Calculated properties

Crystal	Symmetry	System	Functional	Result	expt.
Co₃Cu₂Ti₂	R3m	-	N12	total magnetic moment per atom 0.37 μB per atom	-
CaORu₂S₅	Cm	-1% uniaxial strain along [100]	PBEsol+DMFT	maximum long-time d-shell magnetic moment in the paramagnetic phase 0.200 μ_B; largest instantaneous d-shell moment m_inst 1.443 μ_B; effective mass enhancement 1.245	-
Sr3V2O8	R-3m	-1% biaxial strain in the (10-10) plane	MACE-MPA-0 (machine-learned potential)	cell volume per atom 14.6 Å³/atom	unstrained Sr3V2O8 (R-3m): volume = 14.10 Å³/atom (diffraction)
PtSnSr	P2₁3	on the lattice of SrPtGe	DFT (r2SCAN)	mean nearest-neighbour distance 2.682 Å; average of the 3 shortest interatomic distances from the Sn site 2.477 Å	-
Ag3NbSe2Te2	Fmm2	on the lattice of K3NbSe2Te2	r2SCAN+rVV10+SOC	average electron effective mass 0.93 m_e	-
Co2NiPd	P4/nmm	-	DFT-LDA	compression modulus 248 GPa	-
La2Ni2O5	C2/c	at 4 GPa	hybrid DFT (HSE06)	calculated band gap 2.13 eV	-
MgN₅Ti₄	Immm	-	DFT (PBEsol)	lowest Γ-point phonon frequency excluding acoustic modes (imaginary reported as negative) 166.0 cm^-1	-
NTa₃Zn	Cmcm	at 6 GPa	hybrid DFT (HSE06)	cell volume per atom 13.8 Å³/atom	-
ordered In₀.₈Al₀.₂P₀.₈As₀.₂	I4̄m2	-	B1WC	calculated band gap 1.49 eV	-
In4B3P6Sb	R3m	-	hybrid DFT (HSE06)	cell volume per atom 20.4 Å³/atom	-
Co2AgAl3	P3m1	-	DFT-LDA	total magnetic moment per atom 0.50 μB per atom	-